| Crystal | Symmetry | Case | Method | Remark | Result | measured |
|---|---|---|---|---|---|---|
| Br4 S1 W1 | P-1 | cell parameters taken from WSCl4 | HSE12s | - | onset energy of strong light absorption (abs. coeff. 10/μm) 2.118 eV; reflectivity at 589 nm 33.94 %; real refractive index (589 nm) 3.741; imaginary refractive index (589 nm) 0.418; real refractive index (193 nm) 1.742; imaginary refractive index (193 nm) 0.987 | - |
| Mo3Si5Ge | C2 | - | PBEsol | without LO-TO splitting | ω_max(Γ) 412 1/cm | - |
| Hg3 Pb3 Se1 Te5 | Cm | - | MACE-MPA-0 (machine-learned potential) | - | B_0 23 GPa | - |
| Bi1 S1 | C2/m | under 3 GPa pressure | BEEF-vdW | - | DOS within ~0.4 eV of E_F 0.392 states/eV per atom | - |
| GaAl4AsSb4 | R3m | - | PBEsol | - | V/N 28.0 Å³/atom | - |
| Cd1 K2 O4 Ti1 | I-4 | - | PBEsol | - | elastic stiffness constant C33 38.21 GPa; elastic stiffness constant C44 23.41 GPa; polycrystalline Poisson's ratio ν (Hill average) 0.370; isotropic aggregate V_P 4.089 km/s; speed of sound (shear waves, polycrystal) 1.859 km/s; θ_D from the mean sound velocity 241.1 K | - |
| Co4 Fe1 Ga2 Mn1 | R3m | under biaxial strain of +1.2% in the (11-20) plane | r²SCAN | - | V/N 11.7 Å³/atom | - |
| Ca1 F6 In1 V1 | P312 | - | HSE06 | - | a 5.741 Å; lattice parameter c 5.783 Å; calculated density 3.217 g/cm3; ⟨d_NN⟩ 2.084 Å; minimum first-shell distance around V 1.953 Å; maximum first-shell bond length around vanadium 1.953 Å | - |
| inverse Heusler Fe2CoSi | - | under biaxial strain of +3% in the (001) plane | HSE12s | - | theoretical energy gap 0.00 eV | - |
| Mg2 Se5 Te1 Zn4 | Cm | under biaxial strain of +1% in the (100) plane | TM | - | theoretical min. direct gap 1.262 eV | - |
| In3 Pt2 | P-3m1 | - | SCAN | - | DOS within ~0.2 eV of E_F 0.205 states/eV per atom | - |
| Al3 As3 Ga1 Sb1 | P3m1 | - | PBEsol | - | G_VRH 33.77 GPa; aggregate Young's modulus Y (VRH) 86.29 GPa; elastic stiffness constant C11 112.3 GPa; elastic stiffness constant C12 45.89 GPa; elastic stiffness constant C13 32.35 GPa; elastic stiffness constant C33 136.4 GPa | - |
| Cd2 Ge3 O8 | C2/m | - | TASK | - | effective mass of electrons 0.30 m_0 | - |
| LiNbO3-type LiTaO3 | - | - | r2SCAN0 | - | theoretical energy gap 6.41 eV | band gap = 4.8 eV (powder, UV-vis diffuse reflectance) |
| C18H12Br4 | P-1 | - | rVV10 | doubtful | effective mass of electrons 0.61 m_0 | - |
| Fe1 Mn2 Ni8 Pt1 | Cm | under biaxial strain of +1.6% in the (100) plane | PET-OMat-S (machine-learned potential) | - | strain energy 6.176 meV per atom; mean in-plane stress (negative in compression) 5.153 GPa | - |
| Ge1 Si5 Ti3 | I4mm | - | PBEsol | - | theoretical energy gap 0.00 eV | - |
| V2Se3Te | P-6m2 | - | rev-vdW-DF2 | - | enthalpy of formation -0.59 eV atom⁻¹ | - |
| Al1 Ga3 O6 | Cmc21 | - | rSCAN | doubtful: it includes the strain energy of another functional's geometry | enthalpy of formation -2.34 eV atom⁻¹ | - |
| C10H4F3NO2S | P21/c | - | r2SCAN+D3(BJ) | - | minimum first-shell distance around F 1.346 Å; maximum first-shell bond length around fluorine 1.355 Å | - |
| D022 VNi3 | I4/mmm | - | PET-OMat-S (machine-learned potential) | - | V/N 11.2 Å³/atom | volume = 11.31 Å³/atom (diffraction) |
| Ag1 Mn3 Ti8 | P4/mmm | - | HSE12s | - | theoretical energy gap 0.00 eV | - |
| Al1 Hf2 Zn1 | Amm2 | - | HSE06 | - | theoretical energy gap 0.00 eV | - |
| Ga3 La1 Zn1 | I-4m2 | +1.8% shear deformation between [100] and [001] | r²SCAN | - | ⟨d_NN⟩ 2.668 Å; maximum first-shell bond length around lanthanum 3.492 Å | - |
| Al5 Cr2 Ta1 Ti1 | Cm | - | PET-OMat-S (machine-learned potential) | - | lowest zone-centre optic mode frequency (negative when imaginary) 116.5 1/cm | - |
| C6 N6 O3 | P21 | under biaxial strain of +0.75% in the (001) plane | HSE06+D3(BJ) | - | theoretical energy gap 3.78 eV | - |
| Co1 Ir2 Pt1 Si4 | Pm | - | PBEsol | - | DOS within ~0.2 eV of E_F 0.257 states/eV per atom | - |
| N2 V2 W1 Zr1 | P4mm | - | r²SCAN | - | theoretical energy gap 0.00 eV | - |
| C3 Pb1 Ti4 | P63/mmc | - | MS0 | - | DOS within ~0.4 eV of E_F 0.323 states/eV per atom | - |
| F1 Na2 S2 V1 | C2/m | +3.38% shear deformation between [010] and [100] | PBEsol | - | theoretical energy gap 0.00 eV | - |
| Co4Pt5Cu | P4/mmm | +3% biaxial strain in the (001) plane, other dimensions held | PBEsol | - | ⟨d_NN⟩ 2.648 Å; minimum first-shell distance around Pt 2.620 Å; maximum first-shell bond length around platinum 2.753 Å | - |
| Ba4SSe3 | Cmmm | - | PET-OMAD-S (machine-learned potential) | - | V/N 34.4 Å³/atom | - |